Simulation summary

Calculations on C₂Br₄S₂ (P2₁/c, monoclinic) with HSE06+D3(BJ) (remark: without LO-TO splitting) yield a top optical phonon of 854 cm⁻¹.
With HSE06, we obtain for SrSnSO₆ (P312, trigonal) (remark: without LO-TO splitting) a top optical phonon of 766 cm⁻¹.
Calculations on W₃Fe (Cmmm, orthorhombic) with PBEsol (remark: without LO-TO splitting) yield a top optical phonon of 271 cm⁻¹.
With r2SCAN, we obtain for MgZn5O6 (P-3m1) (+0.5% uniaxial strain along [0001]) (remark: without LO-TO splitting) a top optical phonon of 617 cm⁻¹.
With HSE06, we obtain for Al₂SbAs (P4/mmm, tetragonal) (-1.2% uniaxial strain along [110]) (remark: without LO-TO splitting) a top optical phonon of 282 cm⁻¹.
Calculations on MnP-type NiGe (-1% biaxial strain in the (001) plane) with PBEsol (remark: without LO-TO splitting) yield a top optical phonon of 285 cm⁻¹.
Calculations on Sc₂InGaO₆ (P3̄m1, trigonal) with MACE-MPA-0+D3(BJ) (machine-learned potential) (remark: without LO-TO splitting) yield a top optical phonon of 610 cm⁻¹.
Calculations on ZrCdIn₂ (P4/mmm, tetragonal) with r2SCAN (remark: without LO-TO splitting) yield a top optical phonon of 185 cm⁻¹.
Calculations on CaAgMgSi2 (I-4m2) (on the lattice of CaAgZnSi2) with r2SCAN (remark: without LO-TO splitting) yield a top optical phonon of 524 cm⁻¹.
Calculations on HfBe₂ (P6/mmm, hexagonal) with HSE06 (remark: without LO-TO splitting) yield a top optical phonon of 618 cm⁻¹.
Calculations on AuBiS₂ (R3̄m, rhombohedral) (-0.75% biaxial strain in the (0001) plane) with WC (remark: without LO-TO splitting) yield a top optical phonon of 391 cm⁻¹.
With GFN1-xTB (tight binding), we obtain for In6NP4As (R3) (+1% biaxial strain in the (0001) plane) (remark: without LO-TO splitting) a top optical phonon of 375 cm⁻¹.
Calculations on Cu₂C (Fm3̄m, cubic) with PBEsol+SOC (remark: without LO-TO splitting) yield a top optical phonon of 357 cm⁻¹.
Calculations on Ti₂RuZn (P4/mmm, tetragonal) (-1% uniaxial strain along [001]) with PET-OMAD-S (machine-learned potential) (remark: without LO-TO splitting) yield a top optical phonon of 296 cm⁻¹.
Calculations on Y₂Se₃ (C2/c, monoclinic) with PET-MAD-S 1.6 (machine-learned potential) (remark: without LO-TO splitting) yield a top optical phonon of 230 cm⁻¹.
Calculations on BaMg6In2 (P4/mmm) with PBEsol (remark: doubtful: the k-mesh, or the interpolation on it, may be too coarse; without LO-TO splitting) yield a top optical phonon of 238 cm⁻¹.
Calculations on BiSeI (P6₃mc, hexagonal) with r2SCAN+D3(BJ) (remark: without LO-TO splitting) yield a top optical phonon of 179 cm⁻¹. In the lab, BiSeI (Pnma) shows a highest zone-centre phonon of 181 cm⁻¹ (film, Raman).
With HSE06, we obtain for MgAg2Al2 (C2/m) (+3.6% biaxial strain in the (001) plane, other dimensions held) (remark: without LO-TO splitting) a top optical phonon of 270 cm⁻¹.
With r2SCAN+D3(BJ), we obtain for HfPt2Se5Te (P3m1) (-1.6% biaxial strain in the (0001) plane) (remark: without LO-TO splitting) a top optical phonon of 234 cm⁻¹.
Calculations on CdZn3Hg2S5Se (Cm) (+1.2% biaxial strain in the (001) plane) with PET-MAD-S 1.6+D3(BJ) (machine-learned potential) (remark: without LO-TO splitting) yield a top optical phonon of 319 cm⁻¹.
Calculations on TaNb₃Se₂ (P4mm, tetragonal) (+1.5% biaxial strain in the (001) plane) with r2SCAN+D3(BJ) (remark: without LO-TO splitting) yield a top optical phonon of 258 cm⁻¹.
With PBEsol, we obtain for BiTlF₆ (R3̄, rhombohedral) (remark: without LO-TO splitting) a top optical phonon of 503 cm⁻¹.
With HSE06, we obtain for NbV2C2 (R-3m) (remark: without LO-TO splitting) a top optical phonon of 658 cm⁻¹.
With MACE-MPA-0 (machine-learned potential), we obtain for Mg₆CdZnS₈ (P4/mmm, tetragonal) (remark: without LO-TO splitting) a top optical phonon of 330 cm⁻¹.
Calculations on Ba2CuO3 (Immm) (+1% uniaxial strain along [001]) with HSE03 (remark: without LO-TO splitting) yield a top optical phonon of 445 cm⁻¹.
With HSE12s, we obtain for Cu2ZrAs2 (P-3m1) (remark: without LO-TO splitting) a top optical phonon of 219 cm⁻¹.
With r2SCAN, we obtain for LaScS₃ (Cmcm, orthorhombic) (remark: without LO-TO splitting) a top optical phonon of 357 cm⁻¹.
With r2SCAN, we obtain for columbite-type MgNb₂O₆ (remark: without LO-TO splitting) a top optical phonon of 907 cm⁻¹. Experiment gives MgNb2O6 (Pbcn) a highest zone-centre phonon of 906.8 cm⁻¹ (powder, doped, Raman).
With PBEsol, we obtain for Ba₃Ti₂SnO₉ (P3̄m1, trigonal) (remark: without LO-TO splitting) a top optical phonon of 742 cm⁻¹.
With rVV10, we obtain for HfNbPtS6 (P3m1) (on the lattice of HfTiPtS6) (remark: without LO-TO splitting) a top optical phonon of 349 cm⁻¹.
Calculations on FrRbAg₂Te₂ (P3̄m1, trigonal) (at 1.5 GPa) with r2SCAN (remark: without LO-TO splitting) yield a top optical phonon of 140 cm⁻¹.
With PBEsol, we obtain for AgNi₂Sn (P4/mmm, tetragonal) (remark: without LO-TO splitting) a top optical phonon of 223 cm⁻¹.